Er3Ni7B2 (P63/mmc): calculated and measured properties

### Lattice constant c
| source | value | notes |
|---|---|---|
| expt. | 14.248 Å | 298 K |
| expt. | 14.29 Å | diffraction |
| DFT (PBE) | 14.24 Å | calculated |

### Lattice constant a
| source | value | notes |
|---|---|---|
| expt. | 5.06 Å | 298 K |
| DFT (PBE) | 5.038 Å | calculated |

### Volume
| source | value | notes |
|---|---|---|
| expt. | 13.11 Å³/atom | diffraction |
| r2SCAN meta-GGA | 12.75 Å³/atom | calculated |
| DFT (PBE) | 13.04 Å³/atom | calculated |